Within r2SCAN+rVV10, a substitutional Nb impurity at the Ti site in Hf2TiC3 in P-3m1 (1 in 4) is found to have a density of states within about 0.4 eV of the Fermi level of 0.154 states/eV per atom.
Within WC, the (110) surface of CoCuAl in I4mm (10.0 Å film) is found to have a work function of 4.7 eV.
Within DFT (PBEsol), a (110)-oriented surface of sodium lanthanum sulfide (NaLaS2) in I4_1/amd (6.1 Å film) is found to have an ionization potential of 4.4 eV.
A substitutional Sn impurity at the Al site in Ga2AlN2As in P3m1 (1 in 4) was studied in DFT (PBEsol), where its lattice constant a equals 3.449 Å, its lattice constant c equals 8.621 Å, its mean distance from the doped site to its 4 nearest neighbours equals 2.241 Å and its change in volume per atom equals 4.812 %.
A substitutional B impurity at the Si site in disilicon dinitride oxide (Si2N2O) in Cmc2_1 (1 in 12) was studied in MS2, where its calculated widest gap near the Fermi level equals 5.064 eV and its calculated gap between filled and empty levels equals 0.334 eV.
A (001)-oriented surface of CoNi4Si10 in C2/m (8.1 Å film) was studied in vdW-DF2, where its density of states within about 0.2 eV of the Fermi level equals 0.445 states/eV per atom.
Li2TiO3 in C2/c was studied in rigid-ion Morse (force field), where its volume equals 9 Å³/atom.
A (110)-oriented surface of ScNbGa2 in P4/mmm (6.1 Å film) was studied in PW91, where its density of states within about 0.2 eV of the Fermi level equals 0.881 states/eV per atom.
A (110)-oriented surface of Hf3AlN in Cmcm (12.6 Å film) was studied in DFT (PBEsol), where its surface energy equals 2.5 J/m2.
Within rSCAN, Ge5C in P3m1 is found to have a density of states within about 0.2 eV of the Fermi level of 0.072 states/eV per atom.
Within DFT (PBEsol), K4AgAuP2 in C2/m is found to have a mean distance from Au to its 2 nearest neighbours of 2.394 Å and a mean distance from Ag to its 2 nearest neighbours of 2.423 Å.
BiAsSb2S2Te4 in Cm was studied in SevenNet-l3i5+D3(BJ) (machine-learned potential), where its volume equals 29 Å³/atom.
Within rev-vdW-DF2, a neutral vacancy on the Se sublattice (site 2 of 4) in NbMoS2Se2 in P3m1 (36-atom cell) is found to have a density of states within about 0.4 eV of the Fermi level of 0.475 states/eV per atom.
Within AM05, orthorhombic Ag3Sn (remark: doubtful: it includes the strain energy of another functional's geometry) is found to have a formation energy of 0.0 eV/atom. Measurements on Ag3Sn (Pmmn) find a formation enthalpy of -18.76 kJ/mol (298.15 K, solid-state EMF at 327-427 K).
Within rSCAN, a substitutional Sc impurity at the Nb site in Nb2CP MAX phase (1 in 16) is found to have a density of states within about 0.4 eV of the Fermi level of 0.296 states/eV per atom.
Within PBE+D3(BJ), HfTaTe4 in P-3m1 is found to have a density of states within about 0.4 eV of the Fermi level of 0.453 states/eV per atom.